BiSb3S6 (Cm, monoclinic) by r2SCAN+D3(BJ) → volume 25.6 Å³ per atom
SrTiO3 (strontium titanium oxide) (P4/mbm, tetragonal) by vdW-DF-C09 → calculated widest gap near the Fermi level 1.842 eV, calculated gap between filled and empty levels 1.842 eV [measured: SrTiO3 (Pm-3m): band gap = 3.1 eV (powder, diffuse reflectance)]
HfNbO4 (hafnium niobium oxide) (P-4m2, tetragonal), neutral vacant Nb site (Va(Nb)), supercell size: 24 atoms, reference: pure elements by SevenNet-l3i5 (machine-learned potential) → defect formation energy 2.58 eV
intermetallic TaRhCo2 (P4/mmm, tetragonal), neutral vacant Rh site (Va(Rh)), supercell size: 32 atoms, reference: pure elements by MACE-MPA-0 (machine-learned potential) → defect formation energy 2.67 eV
MgZnO2 (magnesium zinc oxide) (Cm, monoclinic), substitutional N on the O site (N(O)) (site 5 of 6), doped with 16.7% nitrogen by DFT-LDA → calculated widest gap near the Fermi level 0.799 eV, calculated gap between filled and empty levels 0.000 eV [measured: Mg0.5Zn0.5O (alloy): band gap = 4.5 eV (film, metastable solid solution)]
tetragonal zircon BiVO4 (I41/amd) by PET-OMAD-S (machine-learned potential) → volume 14.2 Å³ per atom [measured: volume = 14.63 Å³/atom (diffraction)]
Al3P2As (P3m1, trigonal), (11-20) surface plane, 9.8 Å slab by DFT (PBEsol) → ionization potential 5.57 eV
Hf6CN5 (C2/m) by DFT (PBEsol) → density of states within about 0.4 eV of the Fermi level 0.265 states/eV per atom
CoNiSi4 (C2/m), (001) surface, 12.9 Å film by r2SCAN meta-GGA → density of states within about 0.2 eV of the Fermi level 0.343 states/eV per atom
β-TaNO (P21/c), (010) surface, 5.1 Å film by HSE06@PBE → calculated smallest direct gap 1.806 eV [measured: bulk TaNO (P21/c): smallest direct gap = 2.67 eV (powder, optical)]
SnGeSb4Te4Se4, nanosheet by HSE06 hybrid DFT → electron affinity 4.57 eV
monoclinic ZrO2, (010) surface plane, 13.1 Å slab by HSE06@PBE → calculated band gap 3.50 eV [measured: bulk ZrO2 (P21/c): band gap = 5.5 eV]
B2 RuAl, (110) surface plane, 8.5 Å slab by DFT (PBEsol) → density of states within about 0.2 eV of the Fermi level 0.883 states/eV per atom
intermetallic RhCo2 (P-6m2, hexagonal) by DFT (PBE) → density of states within about 0.4 eV of the Fermi level 1.115 states/eV per atom, spin polarisation near the Fermi level -30.06 %, largest spin moment on one atom 1.971 μB
Ti2ZrCN2 (P3m1), (11-20) surface, 4.6 Å film by r2SCAN meta-GGA → density of states within about 0.2 eV of the Fermi level 0.324 states/eV per atom
TaGe2 (tantalum germanide) (P3_212, trigonal), neutral vacant Ta site (Va(Ta)), supercell size: 27 atoms by DFT (PBE) → mean outward shift of the defect site's first shell of neighbours -0.056 Å, largest shift of a host atom 0.140 Å
GaAl3PSb2As (Pm, monoclinic), substitutional Te on the Sb site (Te(Sb)) (next to 4 Al), substitution level 1/8 by DFT (PBEsol) (remark: doubtful) → substitution energy 0.14 eV
Y3Al2InN6 (yttrium aluminum indium nitride) (P31m, trigonal), neutral vacant N site (Va(N)) (next to 1 In and 3 Y), supercell size: 36 atoms, reference: pure elements by MACE-MPA-0 (machine-learned potential) → defect formation energy 2.11 eV
intermetallic Mo6CoIr (Pm-3, cubic) by DFT-LDA (remark: doubtful: it includes the strain energy of another functional's geometry) → energy of formation 0.02 eV per atom
wolframite InTaO4 by PW91 → volume 12.6 Å³ per atom [measured: volume = 11.98 Å³/atom (diffraction)]
HfZrAs2 (hafnium zirconium arsenide) (P-6m2, hexagonal) by MACE-MPA-0 (machine-learned potential) → energy of formation -1.07 eV per atom
CdZnS2 (cadmium zinc sulfide) (P3m1, trigonal) by DFT-LDA → calculated widest gap near the Fermi level 1.098 eV, calculated gap between filled and empty levels 1.098 eV
ScYAlN3 (P3m1) by DFT (PBEsol) → lattice constant a 3.180 Å, lattice constant c 7.705 Å, density 4.992 g/cm³, mean distance to the nearest neighbour 2.210 Å, mean distance from Y to its 6 nearest neighbours 2.340 Å
intermetallic SrPtIn2 (Cmcm, orthorhombic), (001) surface plane, 4.0 Å slab by DFT (PBEsol) → work function 3.44 eV
intermetallic HfNbAl6 (C2/m, monoclinic), (010) surface plane, 3.9 Å slab by DFT (PBE) → mean distance to the nearest neighbour 2.665 Å, distance between the film's outermost nuclei 2.135 Å, shortest distance between two atoms 2.563 Å
In4GaSb3As2 (Cm, monoclinic) by DFT (PBEsol) → volume 30.7 Å³ per atom
TaNbS4 (tantalum niobium sulfide) (P2/m, monoclinic) by optB88-vdW → density of states within about 0.2 eV of the Fermi level 0.529 states/eV per atom
Y2Sc2InGa2N7 (Imm2, orthorhombic) by DFT (PBEsol) → energy of formation -1.05 eV per atom
NbSe2 (niobium selenide) (P6_3/mmc, hexagonal), nanosheet, 2-layer stack by DFT-LDA → density of states within about 0.2 eV of the Fermi level 0.742 states/eV per atom
Hg2Zn3S5 (mercury zinc sulfide) (R3m, rhombohedral), (11-20) surface plane, 5.9 Å slab by DFT (PBEsol) → mean distance to the nearest neighbour 2.328 Å, distance between the film's outermost nuclei 4.577 Å, shortest distance between two atoms 2.237 Å
W2S3Te (Pmc2_1, orthorhombic), nanosheet, 2-layer stack by vdW-DF-C09 → hole mass (harmonic mean over directions) 1.690 m_e
corundum-type In2O3 (R-3c, rhombohedral), (0001) surface plane, 9.8 Å slab by DFT (PBE) → mean distance to the nearest neighbour 2.103 Å, distance between the film's outermost nuclei 7.573 Å, shortest distance between two atoms 2.011 Å